Computed values

With PBE+D3(BJ), we obtain for tetragonal AlGaN$_{2}$ (#123) (under uniaxial strain of +0.5% in the [110] direction) a theoretical band gap of 1.13 eV.
With HSE03, we obtain for In3GaSbAs3 (Pm) (-1.5% biaxial strain in the (001) plane) (remark: doubtful: the step to a band edge, which was taken from another method's bands, may not hold here) a theoretical band gap of 0.00 eV.
With PBE, we obtain for trigonal MgZnSSe (#156) a theoretical band gap of 1.88 eV.
With PW91, we obtain for monoclinic Y$_{3}$In$_{2}$Al$_{3}$N$_{8}$ (#8) (-2.4% (001) biaxial strain) a theoretical band gap of 1.24 eV.
Calculations on CsPbI2Br (P4/mmm) (at 2 GPa) with HSE06@PBE yield a theoretical band gap of 1.20 eV.
Calculations on cubic CsPbBr3 (Pm-3m) with PBEsol0 yield a theoretical band gap of 3.15 eV.
With PBE0, we obtain for triclinic Mg$_{2}$Cd$_{2}$ZnHgTe$_{6}$ (#1) a theoretical band gap of 2.34 eV.
With r2SCAN, we obtain for orthorhombic La$_{2}$FeO$_{4}$ (#69) (remark: not the ground state) a theoretical band gap of 0.00 eV.
Calculations on rhombohedral LiCuCl$_{2}$ (#166) (3 GPa) with r²SCAN+D3(BJ) yield a theoretical band gap of 2.86 eV.
With PBEsol, we obtain for a freestanding sheet of TiSe$_{2}$ (using the SnSe$_{2}$ cell parameters) a theoretical band gap of 0.24 eV.
Calculations on rhombohedral CdPbSSe (#160) (+1.6% (0001) biaxial strain) with r2SCAN yield a theoretical band gap of 0.89 eV.
With WC, we obtain for trigonal Sn$_{3}$N$_{4}$ (#159) a theoretical band gap of 0.27 eV. Experiment gives Sn3N4 (γ, spinel, Fd-3m) a band gap of 1.55 eV.
Calculations on hexagonal La$_{2}$ScGaO$_{6}$ (#187) with PBE yield a theoretical band gap of 3.06 eV.
With HSE06, we obtain for trigonal MgZnO$_{2}$ (#156) a theoretical band gap of 3.61 eV. Measurements on Mg0.5Zn0.5O (alloy) find a band gap of 4.5 eV (film, metastable solid solution).
Calculations on LaRh2As2 (P4/nmm) (-0.75% biaxial strain in the (001) plane) with LDA yield a theoretical band gap of 0.00 eV. Experiment gives unstrained LaRh2As2 (tetragonal CaBe2Ge2-type, P4/nmm) a band gap of 0 eV (metallic, no gap).
With LDA, we obtain for rhombohedral BiFeO$_{3}$ (#161) (remark: not the ground state) a theoretical band gap of 0.00 eV.
Calculations on orthorhombic TiVGe$_{2}$ (#47) with PBEsol yield a theoretical band gap of 0.00 eV.
With PBE, we obtain for orthorhombic RhCo$_{4}$Al$_{7}$ (#47) a theoretical band gap of 0.00 eV.
Calculations on HfSSe (P3m1) with PBE0@PBE yield a theoretical band gap of 1.96 eV.
Calculations on orthorhombic ZrSi$_{2}$O$_{6}$ (#21) with LDA yield a theoretical band gap of 4.78 eV.
Calculations on tetragonal TaTe$_{4}$ (#124) with revPBE yield a theoretical band gap of 0.00 eV. Measurements on it find a band gap of 0 eV (metallic, no gap).
Calculations on monoclinic Hf$_{2}$TiVO$_{8}$ (#8) (+3.6% (001) biaxial strain) with PBE yield a theoretical band gap of 0.80 eV.
With LDA, we obtain for a freestanding sheet of BiSbTe$_{3}$ a theoretical band gap of 0.68 eV.
Calculations on orthorhombic Pt$_{2}$GeSi (#51) with BLYP yield a theoretical band gap of 0.00 eV.
With PBE+D3(BJ), we obtain for trigonal AuBiO$_{2}$ (#156) (remark: doubtful) a theoretical band gap of 0.81 eV.
Calculations on monoclinic Cu$_{2}$CoNi (#10) with PBE yield a theoretical band gap of 0.00 eV.
With PBE, we obtain for trigonal Sn$_{2}$GeTe$_{3}$ (#164) (+2% biaxial strain parallel to (0001), zero out-of-plane strain) (remark: doubtful: the gap is so narrow that the bands may be crossed or inverted) a theoretical band gap of 0.08 eV.
With AM05, we obtain for cubic BaTiO$_{3}$ a theoretical band gap of 1.71 eV. Measurements on it find a band gap of 3.41 eV (thermal gap from high-temperature equilibrium conductivity (above 600 C), conductivity minimum vs PO2).
With PBE, we obtain for orthorhombic Hf$_{3}$TiSe$_{8}$ (#25) a theoretical band gap of 0.29 eV.
Calculations on monoclinic TaNbN$_{2}$ (#8) (-3% (010) biaxial strain) with PBEsol yield a theoretical band gap of 0.00 eV.
Calculations on hexagonal AuAg$_{4}$In$_{3}$ (#187) with optB88-vdW yield a theoretical band gap of 0.00 eV.
Calculations on cubic SrSnO$_{3}$ (#221) with PBE yield a theoretical band gap of 1.02 eV. Experiment gives SrSnO3 (perovskite, Pnma) an optical gap of 4.06 eV.